Computed values

When SrTeO3 (phase not stated) is measured, the density is 4.82 g/cm³.
Task: estimate the DFT (r2SCAN) result for SrTeO$_{3}$ (Pbca).
Answer: density 4.84 g/cm³, energy above competing phases 64 meV/atom and cohesive energy 4.56 eV/atom

Q: What does DFT (r2SCAN) give for BiScSe3 (R3m)?
A: The formation energy is -1.16 eV per atom.

Q: What does vdW-DF-cx give for K$_{4}$Pd$_{2}$PoSe$_{2}$S (Cm)?
A: The theoretical band gap is 0.64 eV.

Task: estimate the DFT (r2SCAN) result for Nb$_{3}$Re$_{4}$Al$_{2}$ (I4/mmm).
Answer: volume 15.6 Å³ per atom

Task: estimate the AMSET without the carriers' screening of phonons (r2SCAN's bands fitted to HSE06's, with spin-orbit coupling) result for Cu$_{2}$CdP$_{8}$ (P1).
Answer: share of polar phonons in the pure crystal's scattering of holes at 300 K 96 %, ratio of the best axis's peak power factor with holes at 300 K by AMSET to the worst axis's at that doping 3.0, peak power factor with holes at 300 K by AMSET along the best axis 18.8 μW/(cm K²), conductivity with 10¹⁹ holes per cm³ at 300 K by AMSET 131 S/cm and mobility with 10¹⁹ holes per cm³ at 300 K by AMSET 82 cm²/(V s)

Task: estimate the r2SCAN+rVV10 result for In2SnTe2Se2 (P-3m1).
Answer: density 5.39 g/cm³, energy above competing phases 56 meV/atom and cohesive energy 3.18 eV/atom

In experiments on CuGaO2 (R-3m), the density is 6.034 g/cm³ (X-ray).
Task: estimate the r2SCAN+D4 result for delafossite CuGaO2 (R-3m).
Answer: density 6.36 g/cm³ and energy above competing phases -9 meV/atom

Task: estimate the hybrid DFT (HSE06) result for Hg5CdS6 (P31m).
Answer: formation energy -0.33 eV per atom

Q: What does derived from AMSET without the carriers' screening of phonons (r2SCAN's bands fitted to HSE06's, with spin-orbit coupling), and from the phonons' Boltzmann equation (r2SCAN) give for YPS (Pnma)?
A: The peak figure of merit with holes at 900 K for the lattice scaled from 300 K is 0.28.

Measurements on Mg2BN2Cl (Pbca) find a volume of 14.26 Å³/atom (diffraction).
Task: estimate the hybrid DFT (HSE06) result for Mg$_{2}$BN$_{2}$Cl (P-6m2).
Answer: volume 13.4 Å³ per atom

Q: What does DFT (r2SCAN) give for HgGe$_{5}$Si$_{2}$SbAs (Imm2)?
A: The net magnetic moment is 0.00 μB per atom.

Task: estimate the DFT (r2SCAN) result for Zr$_{9}$N$_{8}$ (I4/mmm).
Answer: net magnetic moment 0.00 μB per atom

Task: estimate the hybrid DFT (HSE06) result for ZnGaPS (Pmm2).
Answer: complexity factor of the electrons in HSE06 1, electron mass in HSE06, in the lightest direction 0.19 mₑ, electron mass in HSE06, in the heaviest direction 0.32 mₑ, least vertical distance from the electrons' band to the next, near its edge, in HSE06 2.51 eV, assured complexity factor of the electrons in HSE06 1 and assured density-of-states mass of the electrons in HSE06 0.25 mₑ

Q: What does DFT (r2SCAN) give for Sc$_{6}$SeS$_{5}$ (P-3m1)?
A: The formation energy is -2.06 eV per atom.

Task: estimate the DFT (r2SCAN) result for Ca$_{6}$RuBi$_{2}$ (P2$_{1}$/c).
Answer: density 4.23 g/cm³, energy above competing phases 181 meV/atom, cohesive energy 3.04 eV/atom and states at Fermi level 0.11 per eV per atom

Q: What does DFT (r2SCAN) give for a BaAg$_{3}$AuCd(20-21) slab (P-6m2)?
A: The surface energy is 0.70 J/m².